First-principles data

compound; space group; system; theory; V/N [Å³/atom]; lab value
orthorhombic sodium oxide (Na2O); No. 62; -; r2SCAN meta-GGA; 16; Na2O (Fm-3m): volume 14.25 Å³/atom (diffraction)
TmSbTe; P4/nmm; -; GGA-PBE; 28; -
cubic BO4RbSi; No. 216; -; GGA-PBE; 13; -
triclinic lithium manganese vanadium oxide (LiMnVO5); No. 2; -; GGA-PBEsol; 12; -
hexagonal Ca-Au-Bi compound CaAuBi; No. 186; -; r2SCAN meta-GGA; 27; CaAuBi (F-43m): volume 26.80 Å³/atom (diffraction)
trigonal cesium silver bromide (CsAgBr2); No. 154; -; r2SCAN+rVV10; 38; CsAgBr2 (Cmcm): volume 33.86 Å³/atom (diffraction)
tetragonal cesium cobalt iron oxide (CsCoFeO4); No. 82; -; r2SCAN+rVV10; 19; -
monoclinic C2CaLiN; No. 8; -; GGA-PBEsol; 13; -
Li7Cu2Ga; Imma; -; r2SCAN meta-GGA; 15; -
tetragonal tantalum osmium palladium selenide (Ta14Os2PdSe2); No. 139; ISPIN = 1; r2SCAN+rVV10; 18; -
tetragonal Au-Al compound Au4Al; No. 87; -; GGA-PBE; 17; Au4Al (P213): volume 16.59 Å³/atom (diffraction)
orthorhombic manganese chromium sulfide (Mn3CrS4); No. 23; -; r2SCAN+rVV10; 21; -